Calculated properties

LiNbO3-type SnMgO3 was studied in DFT (PBEsol), where its calculated band gap equals 2.40 eV. In experiments on SnMgO3 (phase not stated), the optical gap is 3.38 eV (film, direct allowed, spray-deposited from 1:1 Mg:Sn solution, annealed at 500 C, Tauc plot). γ-TaNO was studied in HSE06@PBE, where its calculated band gap equals 3.61 eV. When TaNO (C2/m) is measured, the optical gap is 2.15 eV (roughly, at an unstated temperature). Within DFT (PBEsol), ReBaO3 (space group #186) (+1% isotropic strain within the (0001) plane) is found to have a calculated band gap of 0.00 eV. GaAl3O6 (space group Cm) was studied in GLLB-SC, where its calculated band gap equals 6.50 eV. Measurements on GaAl3O6 (alloy, R-3c) find a band gap of 7.88 eV (film, XPS energy-loss onset). Within TASK, In3AlSc2N6 (space group #12) (strained +1.12% in shear between [100] and [010]) is found to have a calculated band gap of 2.98 eV. Within HSE06@PBE, ferroelectric TaLiO3 is found to have a calculated band gap of 5.65 eV. Measurements on it find a band gap of 4.64 eV (optical absorption edge). Within PW91, Ga2InAs3 (space group #44) ([001] axis strained by +4.5%, remaining dimensions unchanged) is found to have a calculated band gap of 0.00 eV. Within SCAN, Mn (space group #229) (at 3 GPa) is found to have a calculated band gap of 0.00 eV. Experimentally, Mn (P4132) at ambient pressure has a band gap of 0 eV (a metal, no gap).